TiNiSi2 (space group Pmmn) was studied in DFT-PBEsol, where its a-axis lattice constant equals 3.843 angstrom, its b-axis length equals 5.594 angstrom and its c-axis lattice parameter equals 4.844 angstrom. Within DFT-PBE, NiCo2RuSi8 (space group No. 10) is found to have an E_form of -0.40 eV/atom. Within DFT-PBEsol, the (010) facet of Hg3S2Se (space group No. 8) (6.3 Å thin film) is found to have an average distance from each atom to its closest neighbor of 2.512 angstrom, a film thickness measured between the outermost atomic centers of 4.676 angstrom and a shortest nearest-neighbor distance of 2.466 angstrom. Within DFT-PBEsol, TaSiC2 (space group P3m1) is found to have an electronic DOS in a window of about ±0.4 eV centered on the Fermi energy of 0.406 states/eV per atom. The (100) facet of beta-NaFeO2-type zinc germanium nitride (8.3 Å thin film) was studied in revPBE, where its EA equals 4.31 eV. W3SiC4 (space group No. 215) was studied in PET-OMat-S (machine-learned potential), where its E_form equals 0.47 eV/atom. Within DFT-PBE, a neutral missing Sn atom in ordered Sn0.25Ge0.75Te (space group No. 8) (32-atom supercell) is found to have a calculated largest spacing between adjacent energy levels near the Fermi level of 0.229 eV and a calculated electronic gap between occupied and empty levels of 0.000 eV. Within DFT-PBE, Cr at the Mn position in FeMnSr2O6 (space group No. 225) (1-in-4 replacement) (remark: doubtful) is found to have an a-axis lattice constant of 7.708 angstrom, a ⟨d_NN⟩ (dopant site, 6-fold coordination) of 1.892 angstrom and a ΔV_atom/V_atom of -0.155 %. Neutral Zn on the Au site in CsCl-type AuZn (Au-rich case, periodic cell with 32 atoms) was studied in DFT-PBEsol, where its energy of formation equals 0.93 eV. Within DFT-PBEsol, the (010) surface of Ti3CrN4 (space group C2/m) (5.9 Å film) is found to have a specific surface energy of 2.78 J/m2. The (001) facet of Au2Mn (space group No. 139) (13.0 Å thin film) was studied in DFT (r2SCAN), where its WF equals 4.69 eV. Within DFT-PBE, O at the N position (site 2 of 4) in Ge2SiN4 (space group No. 11) (dopant: O, 6.25%) is found to have a calculated largest spacing between adjacent energy levels near the Fermi level of 1.896 eV and a calculated electronic gap between occupied and empty levels of 0.000 eV. Within SevenNet-0 (machine-learned potential), Pd2Au3Ag (space group C2/m) is found to have a K_0 of 131 GPa. Sb at the Si position (4-fold site) in HfSi2N4 (space group No. 74) (dopant: Sb, 12.5%) was studied in DFT (r2SCAN), where its a-axis lattice constant equals 5.753 angstrom, its b-axis length equals 5.982 angstrom, its c-axis lattice parameter equals 8.724 angstrom, its ⟨d_NN⟩ (dopant site, 4-fold coordination) equals 2.111 angstrom and its ΔV_atom/V_atom equals 7.430 %. A neutral Al interstitial in InAlPAs (space group R3m) (28-atom cell, from the pure elements) was studied in DFT-PBE, where its energy of formation equals 2.77 eV. A neutral W vacancy in NbWS4 (space group R3m) (24-atom cell, from the pure elements) was studied in vdW-DF (remark: doubtful: it includes the strain energy of another functional's geometry), where its energy of formation equals 5.33 eV. Within DFT-PBE, the (110) surface of ScAlN2 (space group P4/mmm) (6.4 Å film) (remark: doubtful: it includes the strain energy of another functional's geometry) is found to have a specific surface energy of 0.96 J/m2. Neutral Ta on the Sc site in Al3Ta2Sc2 (space group No. 65) (28-atom supercell) was studied in DFT-PBEsol, where its mean outward relaxation of the nearest neighbours around the defect equals -0.032 angstrom and its maximum change in position of a host atom equals 0.043 angstrom. Within DFT-PBE, the (100) facet of Al2NP (space group No. 115) (12.4 Å thin film) is found to have an EA of 4.17 eV. A neutral missing P atom in AlP (aluminum phosphide) (space group No. 44) (32-atom supercell at -1% (110) epitaxial strain) was studied in PBEsol+D3(BJ), where its net spin magnetic moment per cell equals 1 μB and its maximum local spin moment equals 0.076 μB. Within BLYP, Ag3NaSb4Se7S (space group No. 160) (remark: doubtful: it includes the strain energy of another functional's geometry) is found to have a mixing enthalpy with respect to R3m Ag4Sb4Se7S and R3m Na4Sb4Se7S of 3.393 meV per atom. A neutral In-on-Sc antisite (site 2 of 2) in Sc4InN5 (space group R-3m) (30-atom cell) was studied in DFT-PBEsol, where its mean outward relaxation of the nearest neighbours around the defect equals 0.075 angstrom and its maximum change in position of a host atom equals 0.075 angstrom. In experiments on Cu3TaS4 (P-43m), the refractive index is 2.19 (film, at 852 nm, optical interference fringes). Within DFT-PBE, sulvanite-type copper tantalum sulfide is found to have a mean electronic dielectric constant ε_∞ of 5.963, a n_∞ (orientational average) of 2.442 and an extraordinary minus ordinary refractive index of 0.000. Within DFT (LDA), Ni2Co2WFe3 (space group No. 35) is found to have an E_form of -0.02 eV/atom.